Simulation summary

[GFN1-xTB (tight binding)] zinc blende gallium nitride (F4̄3m), -3% uniaxial strain along [111]: volume = 12.7 Å³/atom; vs experiment: unstrained GaN (P63mc): volume = 11.52 Å³/atom (diffraction)
[rev-vdW-DF2] Ga₄NP₂Bi (Pmm2): energy of formation = -0.09 eV/atom
[LDA] AuNaH₂ (R3̄m) (remark: doubtful: it relaxed to a cell whose proportions differ from the given one's by over 8%): mean electron mass = 0.16 m_e
[r2SCAN] CsSrH2F (P4/mmm), +1% biaxial strain in the (001) plane: strain normal to the (001) plane = -0.263 %
[r2SCAN] AlGa₄N₄As (I4̄m2), at 20 GPa: density of states within about 0.2 eV of the Fermi level = 0.059 states/eV per atom
[rVV10] Al₂Ga₂Te₃O₃ (Cm): calculated band gap = 0.00 eV
[r2SCAN+rVV10] InAu₉Sb₂ (P3̄m1): volume = 18.8 Å³/atom
[SevenNet-0 (machine-learned potential)] Al₂SrBa₂AsP₃ (Cm): lowest optical phonon at the zone centre (negative if imaginary) = 50.39 cm⁻¹
[HSE06] ordered BeGeP₁.₅Sb₀.₅ (C2) (remark: without LO-TO splitting): top optical phonon = 595 cm-1
[PET-OMat-S (machine-learned potential)] MgSc₂ (Cmcm) (remark: without LO-TO splitting): top optical phonon = 248 cm-1
[LAK] Au₂Sb (Fm3̄m): volume = 25.1 Å³/atom
[PET-MAD-S 1.6 (machine-learned potential)] AlInCdTe₄ (I4̄) (remark: without LO-TO splitting): top optical phonon = 311 cm-1